Al₂Se₃, (110)-oriented film, approximately 7 Å thick, with S on the outermost Se sites / hybrid DFT (HSE06) / calculated band gap E_g: 3.4 eV
ordered W₀.₅Mo₀.₅GeSi [Amm2, #38], (010) facet, 9.2 Å thick film / hybrid DFT (HSE06) / calculated band gap E_g: 0.0 eV
TaMoSe₃Te [Cm, #8], 2D form, 2-layer stack / r2SCAN+D3(BJ) / calculated band gap E_g: 0.0 eV
MgLa₂VO₆ [R-3, #148], (11-20) facet, 5.5 Å thick film / HISS / calculated band gap E_g: 4.4 eV
1T-NbTe2 [P-3m1], sheet, 1 layer / HSE06+D3(BJ) / calculated band gap E_g: 0.0 eV [measured: bulk NbTe2 (C2/m): band gap = 0 eV (a metal, no gap)]
AuSn4Sb [C2/c], (010) surface, 8.7 Å film / hybrid DFT (HSE06) / calculated band gap E_g: 0.0 eV
Ti2NiAl [I4/mmm] / optPBE-vdW / calculated band gap E_g: 0.0 eV
ordered Cd₀.₈Hg₀.₂S₀.₈Se₀.₂ [R3m, #160], (11-20) facet, 8.3 Å thick film / HISS+SOC / calculated band gap E_g: 2.6 eV